{"formula": "cubic BaZrO3", "sg": "Pm-3m", "xc": "DFT (LDA)", "volume [Å^3/atom]": 14.4, "experiment": "volume 14.73 Å³/atom (diffraction)"}
{"formula": "HfWO4", "sg": "Pc", "case": "Cl incorporated on the O sublattice (ClO) (site 4 of 4), site fraction 1/16", "xc": "DFT-PBEsol", "density of states N(E) averaged over approximately EF ± 0.4 eV [states/eV per atom]": 0.333}